Simulation summary

* In2PbFeCl6 (R-3), -1.6% uniaxial strain along [11-20]: DFT-PBEsol lattice constant c 16.85 Å, density 4.350 g/cm³, mean distance to the nearest neighbour 2.595 Å, shortest distance from In to its first shell of neighbours 3.082 Å, longest distance from In to its first shell of neighbours 3.201 Å, mean transverse strain 0.746 %
* FePdS2 (P-6m2): DFT-PBEsol (remark: doubtful) lattice constant c 7.269 Å
* trigonal As4B3Ga3Sb2 (P3m1), -2.4% biaxial strain in the (0001) plane: DFT (r2SCAN) (remark: doubtful) lattice constant c 19.18 Å, longest distance from Sb to its first shell of neighbours 2.511 Å, strain normal to the (0001) plane 1.252 %
* rhombohedral Hg2S2Te3Zn3 (R3m), +1.5% uniaxial strain along [1-100]: DFT (r2SCAN) lattice constant c 52.31 Å, density 6.271 g/cm³, mean distance to the nearest neighbour 2.532 Å, shortest distance from Zn to its first shell of neighbours 2.314 Å, longest distance from Zn to its first shell of neighbours 2.637 Å, mean transverse strain -0.485 %
* tetragonal Co4GaSc5 (P4/mmm), +2.4% uniaxial strain along [100]: DFT-PBEsol lattice constant c 15.69 Å, density 5.719 g/cm³, mean distance to the nearest neighbour 2.688 Å, shortest distance from Sc to its first shell of neighbours 2.652 Å, longest distance from Sc to its first shell of neighbours 3.183 Å, mean transverse strain -0.800 %
* LuHI2 (P63/mmc), -0.8% uniaxial strain along [11-20]: HSE06+D3 (remark: doubtful: the cell may not be fully relaxed) lattice constant c 15.82 Å, density 6.838 g/cm³, mean transverse strain 0.324 %
* tetragonal Ga2GeIr4SiSr4 (I4mm), -1.2% uniaxial strain along [100]: DFT (r2SCAN) lattice constant c 15.43 Å, density 8.090 g/cm³, mean distance to the nearest neighbour 2.684 Å, shortest distance from Si to its first shell of neighbours 2.384 Å, longest distance from Si to its first shell of neighbours 2.384 Å, mean transverse strain 0.443 %
* trigonal Bi2CN2O2 (P-3m1), +1.2% biaxial strain in the (10-10) plane: hybrid DFT (HSE06) lattice constant c 8.289 Å, density 7.397 g/cm³, mean distance to the nearest neighbour 1.834 Å, shortest distance from N to its first shell of neighbours 1.227 Å, longest distance from N to its first shell of neighbours 1.227 Å, strain normal to the (10-10) plane -1.342 %
* AgAlTe2 (I-42d), -3% biaxial strain in the (100) plane: hybrid DFT (HSE06) lattice constant c 11.74 Å, density 5.395 g/cm³, mean distance to the nearest neighbour 2.655 Å, shortest distance from Al to its first shell of neighbours 2.608 Å, longest distance from Al to its first shell of neighbours 2.616 Å, strain normal to the (100) plane 3.621 %; vs experiment: unstrained AgAlTe2 (I-42d): a = 6.29, c = 11.83 Å (experiment)
* tetragonal CuGa4La2Pd3 (P-4m2), -2.4% uniaxial strain along [100]: DFT (r2SCAN) lattice constant c 10.16 Å, density 8.107 g/cm³, mean distance to the nearest neighbour 2.665 Å, shortest distance from Cu to its first shell of neighbours 2.487 Å, longest distance from Cu to its first shell of neighbours 2.519 Å, mean transverse strain 0.888 %
* rhombohedral Ag2GaLa4Pb (R-3m), +2.4% uniaxial strain along [11-20]: DFT (r2SCAN) lattice constant c 26.60 Å, density 7.516 g/cm³, mean distance to the nearest neighbour 3.241 Å, shortest distance from Ag to its first shell of neighbours 3.238 Å, longest distance from Ag to its first shell of neighbours 3.913 Å, mean transverse strain -0.908 %
* CdHgS2 (R3m), +0.75% biaxial strain in the (10-10) plane: hybrid DFT (HSE06) lattice constant c 20.57 Å, density 6.044 g/cm³, mean distance to the nearest neighbour 2.559 Å, shortest distance from S to its first shell of neighbours 2.553 Å, longest distance from S to its first shell of neighbours 2.569 Å, strain normal to the (10-10) plane -0.795 %